Simulation summary

Within PET-OMAD-S (machine-learned potential), TeMoO$_{6}$ (P4/mmm) (P = 1.5 GPa) is found to have a V/N of 14 Å3/atom.
Ag2FCl (P4/mmm) was studied in PBEsol, where its V/N equals 17 Å3/atom.
Cr$_{2}$AuO$_{4}$ (Fd$\bar{3}$m) was studied in PBE+U, where its V/N equals 12 Å3/atom.
Within PBEsol, Li2PbPBi (P4mm) is found to have a V/N of 24 Å3/atom.
Within PET-MAD-S 1.6 (machine-learned potential), WC-type molybdenum monophosphide (ε$_{biax}$ = -0.5% in the (0001) plane) is found to have a V/N of 14 Å3/atom. As measured, unstrained MoP (P-6m2) has a volume of 14.35 Å³/atom (diffraction).
HfTaN (Pmn21) (Pmn21 order with 50% unlike pairs) was studied in MACE-MPA-0 (machine-learned potential), where its V/N equals 14 Å3/atom.
Within PET-OMat-S (machine-learned potential), Co$_{5}$Pt$_{2}$Cu (P3m1) is found to have a V/N of 12 Å3/atom.
BaSrTi$_{2}$O$_{6}$ (BST 50/50) (P4mm) was studied in PBE, where its V/N equals 13 Å3/atom.
Within LDA, ordered Si$_{0.5}$Ge$_{0.5}$ (P$\bar{6}$m2) is found to have a V/N of 21 Å3/atom.
Td-tantalum iridium tetratelluride was studied in PBE+D3(BJ), where its V/N equals 25 Å3/atom.
chalcopyrite beryllium silicon nitride (P = 2.5 GPa) was studied in LDA, where its V/N equals 8 Å3/atom. When BeSiN2 (Pna21) at ambient pressure is measured, the volume is 8.36 Å³/atom (diffraction).
K$_{8}$SeO$_{3}$ (Pm$\bar{3}$m) was studied in MACE-MPA-0+D3(BJ) (machine-learned potential), where its V/N equals 25 Å3/atom.
RuMoSr2Ba2O8 (Amm2) ((001) plane strained biaxially by -2%) was studied in SevenNet-l3i5 (machine-learned potential), where its V/N equals 15 Å3/atom.
Within PET-MAD-S 1.6 (machine-learned potential), tetragonal PbTiO3 (P4mm) (-1.2% biaxial strain in the (110) plane) (remark: doubtful: it relaxed to a cell whose proportions differ from the given one's by over 8%) is found to have a V/N of 13 Å3/atom. Experiment gives unstrained PbTiO3 (P4mm) a volume of 12.68 Å³/atom (298 K, diffraction).
ordered KCl$_{0.5}$Br$_{0.5}$ (R$\bar{3}$m) was studied in SevenNet-0+D3(BJ) (machine-learned potential), where its V/N equals 33 Å3/atom.
Within LAK, half-Heusler TiCoSb (F-43m) is found to have a V/N of 17 Å3/atom.
rock-salt indium mononitride (Fm$\bar{3}$m) was studied in LDA, where its V/N equals 12 Å3/atom. Experimentally, InN (P63mc) has a volume of 15.39 Å³/atom (diffraction).
Within PBEsol, ordered W$_{0.5}$Mo$_{0.5}$O$_{3}$ (Pmm2) (ε$_{biax}$ = -3% in the (001) plane) is found to have a V/N of 14 Å3/atom.
AgNi$_{2}$Sn (Pmm2) was studied in r2SCAN, where its V/N equals 15 Å3/atom.
Within PET-OMat-S (machine-learned potential), Li4Fe3CoO8 (R-3m) (+0.5% uniaxial strain along [0001]) is found to have a V/N of 9 Å3/atom.
Within EAM (force field), L12 Ag3Au (Pm-3m) is found to have a V/N of 17 Å3/atom.
Within MACE-MPA-0 (machine-learned potential), NaBiTi2O6 (P4/mmm) is found to have a V/N of 12 Å3/atom.
Within CHGNet 0.3.0 (machine-learned potential), CrN (chromium(III) nitride) (I4/mmm) is found to have a V/N of 9 Å3/atom. In the lab, CrN (Fm-3m) shows a volume of 8.92 Å³/atom (diffraction).
Within GFN1-xTB (tight binding), rock-salt titanium(III) nitride (Fm$\bar{3}$m) (ε$_{biax}$ = +0.75% in the (001) plane) is found to have a V/N of 9 Å3/atom. In experiments on unstrained TiN (Fm-3m), the volume is 9.49 Å³/atom (diffraction).
Within PET-MAD-S 1.6+D3(BJ) (machine-learned potential), ZnGeN$_{2}$ (zinc germanium dinitride) (R3m) is found to have a V/N of 11 Å3/atom. When ZnGeN2 (Pna21) is measured, the volume is 11.40 Å³/atom (diffraction).
Within PBEsol, ordered In$_{0.75}$Al$_{0.25}$As (R3m) (ε$_{biax}$ = -2.4% in the (0001) plane) is found to have a V/N of 26 Å3/atom.
Within PET-MAD-S 1.6 (machine-learned potential), Al$_{6}$N$_{2}$As$_{3}$Sb (P3m1) is found to have a V/N of 19 Å3/atom.
Within PET-OMAD-S (machine-learned potential), TiVCN (R3m) is found to have a V/N of 9 Å3/atom.
Within SevenNet-l3i5 (machine-learned potential), PdNiIn2Sn4 (P-3m1) is found to have a V/N of 24 Å3/atom.
Within PBEsol, LuVS$_{4}$ (I4$_{1}$/amd) (uniaxial strain ε = -1% along [110]) is found to have a V/N of 22 Å3/atom.
Within MACE-MPA-0+D3(BJ) (machine-learned potential), Cu2O (Pn-3m) (+1.5% uniaxial strain along [111]) is found to have a V/N of 13 Å3/atom. Experimentally, unstrained Cu2O (Pn-3m) has a volume of 12.97 Å³/atom (diffraction).
AuO2F6 (P-1) (-2% uniaxial strain along [100]) was studied in r2SCAN+D3(BJ), where its V/N equals 12 Å3/atom. In the lab, unstrained AuO2F6 (P-1) shows a volume of 13.06 Å³/atom (diffraction).